formula & symmetry & theory & formation energy [eV/atom] & experimental value \\
\hline
monoclinic Gd4Ga2O9 & P2_1/c & HSE & -3.0 & - \\
monoclinic sodium tetrachloroindate (NaInCl4) & C2/m & r²SCAN+rVV10 & -1.7 & - \\
fluorite-type platinum dialuminide & - & r²SCAN & -1.0 & formation enthalpy = -252 kJ/mol, or -0.8706 eV/atom (quoted from the de Boer and Pretorius compilations) \\
hexagonal LiAcBi & P-6m2 & r²SCAN+rVV10 & -0.9 & - \\